{"formula": "Ag2YGaGeO6", "sg": "C2", "case": "at 6 GPa", "xc": "PBEsol", "CBM effective mass [mₑ]": 0.48}
{"formula": "Mn2Fe3Co2", "sg": "Cm", "case": "sheared by +5.4% between the [010] and [001] axes", "xc": "PBEsol", "average distance from each atom to its closest neighbor [angstrom]": 2.365, "shortest Fe nearest-neighbour distance [angstrom]": 2.362, "longest Fe bond length in the first coordination shell [angstrom]": 2.448}
{"formula": "C18H16Cl2N4O2S2", "sg": "P-1", "xc": "r²SCAN+rVV10", "E_f [eV/atom]": -0.19}
{"formula": "Ta2Pt", "sg": "I4/mmm", "xc": "EAM (force field)", "remark": "doubtful: it relaxed to a cell whose proportions differ from the given one's by over 8%", "elastic stiffness constant C11 [GPa]": 345.0, "elastic stiffness constant C12 [GPa]": 69.16, "elastic stiffness constant C13 [GPa]": 151.2, "elastic stiffness constant C33 [GPa]": 226.8, "elastic stiffness constant C44 [GPa]": 40.31}
{"formula": "purple plague (gold dialuminide)", "case": "biaxially strained by -1% in the (111) plane", "xc": "r²SCAN", "volume [Å3/atom]": 17.9, "lab value": "unstrained AuAl2 (Fm-3m): volume 18.00 Å³/atom (diffraction)"}
{"formula": "Cs2RuI6", "sg": "Fm-3m", "xc": "PBEsol", "volume [Å3/atom]": 38.8}
{"formula": "PuAl2", "sg": "P6/mmm", "xc": "rMS-RPBEl", "remark": "not the ground state", "E_f [eV/atom]": -0.40, "lab value": "PuAl2 (Fd-3m): formation enthalpy -141.9 kJ/mol"}
{"formula": "C10H6Se2", "sg": "P-1", "case": "in the C10H6S2 lattice", "xc": "r²SCAN+D3(BJ)", "CBM effective mass [mₑ]": 1.29}
{"formula": "Na2MnF6", "sg": "P-31m", "case": "AFM stacking of FM (0001) layers", "xc": "LDA", "largest local spin magnetic moment μ_spin [μ_B]": 2.816}
{"formula": "Ge5C3", "sg": "P-4m2", "xc": "PBEsol", "electronic DOS in a window of about ±0.2 eV centered on the Fermi energy [states/eV per atom]": 0.247}
{"formula": "ScTi5N6", "sg": "C2/m", "case": "at 4 GPa", "xc": "PBEsol", "volume [Å3/atom]": 9.4}
{"formula": "kyanite (Al2SiO5)", "case": "biaxially strained by +1% in the (001) plane", "xc": "PBEsol", "remark": "doubtful: a label or description may not fit the structure that was computed", "calculated lowest direct bandgap [eV]": 5.498, "lab value": "unstrained Al2SiO5 (kyanite, P-1): band gap 9.4 eV (300 K, normal-incidence specular reflectance)"}